{"formula": "NOClF4", "sg": "I4cm, no. 108", "case": "at 2 GPa", "xc": "rev-vdW-DF2", "volume [Å³/atom]": 13.1}
{"formula": "Zn2MnPN4", "sg": "Amm2", "xc": "HISS", "volume [Å³/atom]": 10.6}
{"formula": "La4AgS7", "sg": "C2/m, no. 12", "xc": "GGA-PBEsol", "volume [Å³/atom]": 24.1}
{"formula": "La3RuSn", "sg": "Pm-3m, no. 221", "case": "at 2 GPa", "xc": "vdW-DF-cx", "volume [Å³/atom]": 30.5}
{"formula": "U2Mo", "sg": "I4/mmm", "xc": "HSE", "volume [Å³/atom]": 18.3}
{"formula": "RuIrNi3Al5", "sg": "P4mm, no. 99", "case": "+2% biaxial strain in the (001) plane", "xc": "PET-OMAD-S (machine-learned potential)", "volume [Å³/atom]": 12.7}
{"formula": "SbRhF6", "sg": "R-3, no. 148", "xc": "HSE", "volume [Å³/atom]": 16.3}
{"formula": "YWO4", "sg": "I41/a, no. 88", "case": "at 9 GPa", "xc": "PET-OMat-S (machine-learned potential)", "volume [Å³/atom]": 11.5}
{"formula": "Ca2AuO2Cl", "sg": "R-3m", "case": "-1% biaxial strain in the (0001) plane", "xc": "MS0", "volume [Å³/atom]": 19.0}
{"formula": "BaCrO4", "sg": "I41/a", "case": "at 10 GPa", "xc": "CHGNet 0.3.0 (machine-learned potential)", "volume [Å³/atom]": 14.3, "expt.": "BaCrO4 (Pnma) at ambient pressure: volume 15.38 Å³/atom (diffraction)"}
{"formula": "Al2Se3", "sg": "Imm2, no. 44", "xc": "r²SCAN", "volume [Å³/atom]": 25.3, "expt.": "Al2Se3 (Cc): volume 24.63 Å³/atom (diffraction)"}
{"formula": "NiInGaTe4", "sg": "I-4, no. 82", "xc": "GGA-PBEsol", "volume [Å³/atom]": 28.8}
{"formula": "ScRhSnAl4", "sg": "P4/mmm, no. 123", "case": "+0.5% biaxial strain in the (100) plane", "xc": "GGA-PBEsol", "volume [Å³/atom]": 17.8}
{"formula": "Gd3Si7", "sg": "Cmmm, no. 65", "xc": "GGA-PBEsol", "volume [Å³/atom]": 18.5}
{"formula": "HfRhGa", "sg": "P-62m", "xc": "AM05", "volume [Å³/atom]": 16.1}
{"formula": "Y2S3", "sg": "Fddd, no. 70", "case": "-2% biaxial strain in the (001) plane", "xc": "CHGNet 0.3.0 (machine-learned potential)", "volume [Å³/atom]": 25.9, "expt.": "unstrained Y2S3 (P21/m): volume 23.57 Å³/atom (293 K, diffraction)"}